{"compound": "K3Ta2PbO9", "space_group": "P-3m1, No. 164", "method": "vdW-DF-cx", "density of states within about 0.4 eV of the Fermi level [states/eV per atom]": 0.437}
{"compound": "FeAl", "space_group": "Pm-3m", "method": "r2SCAN", "density of states within about 0.4 eV of the Fermi level [states/eV per atom]": 1.035, "spin polarisation near the Fermi level [%]": -79.29, "largest spin moment on one atom [μB]": 0.871, "measured": "ordered moment 0 μB (for Fe)"}
{"compound": "HfZr4Se7Te3", "space_group": "P3m1, No. 156", "method": "HSE06+D3(BJ)", "remark": "doubtful: the average over energy may be far from the value at the Fermi level itself, and can even change the other way", "density of states within about 0.4 eV of the Fermi level [states/eV per atom]": 0.156}
{"compound": "TiN (titanium nitride)", "system": "Ni atom occupying a Ti lattice site, substituted fraction x = 1/16", "method": "LDA", "density of states within about 0.4 eV of the Fermi level [states/eV per atom]": 0.473, "spin polarisation near the Fermi level [%]": -10.54, "net spin moment of the cell [μB]": 1.346, "largest spin moment on one atom [μB]": 0.910}
{"compound": "Sc3CuZn2CdSi2", "space_group": "Amm2, No. 38", "method": "WC", "density of states within about 0.4 eV of the Fermi level [states/eV per atom]": 0.350}
{"compound": "Cs2TcF6", "space_group": "P-3m1", "system": "neutral F interstitial, 27-atom cell", "method": "TM", "density of states within about 0.4 eV of the Fermi level [states/eV per atom]": 0.797}
{"compound": "L12 CoPt3", "system": "Na atom occupying a Pt lattice site, substituted fraction x = 1/24", "method": "r2SCAN", "density of states within about 0.4 eV of the Fermi level [states/eV per atom]": 0.765, "spin polarisation near the Fermi level [%]": -20.65, "net spin moment of the cell [μB]": 23.14, "largest spin moment on one atom [μB]": 2.280}
{"compound": "Mg6In2Ga", "space_group": "P-62m, No. 189", "method": "N12", "remark": "doubtful", "density of states within about 0.4 eV of the Fermi level [states/eV per atom]": 0.316}
{"compound": "Mg2RuGa", "space_group": "P6_3/mmc, No. 194", "method": "r2SCAN", "density of states within about 0.4 eV of the Fermi level [states/eV per atom]": 0.508}
{"compound": "BaYMn4P4", "space_group": "P4/mmm, No. 123", "system": "Sb atom occupying a P lattice site (4-fold site), substituted fraction x = 1/16", "method": "r2SCAN", "density of states within about 0.4 eV of the Fermi level [states/eV per atom]": 0.461, "spin polarisation near the Fermi level [%]": 7.12, "net spin moment of the cell [μB]": 33.98, "largest spin moment on one atom [μB]": 2.280}
{"compound": "Ca2MgZn3", "space_group": "R-3m, No. 166", "system": "neutral Ca self-interstitial, 24-atom supercell", "method": "HSEsol", "density of states within about 0.4 eV of the Fermi level [states/eV per atom]": 0.418}
{"compound": "CaZnIn4", "space_group": "Cmcm", "method": "r2SCAN", "remark": "doubtful", "density of states within about 0.4 eV of the Fermi level [states/eV per atom]": 0.344}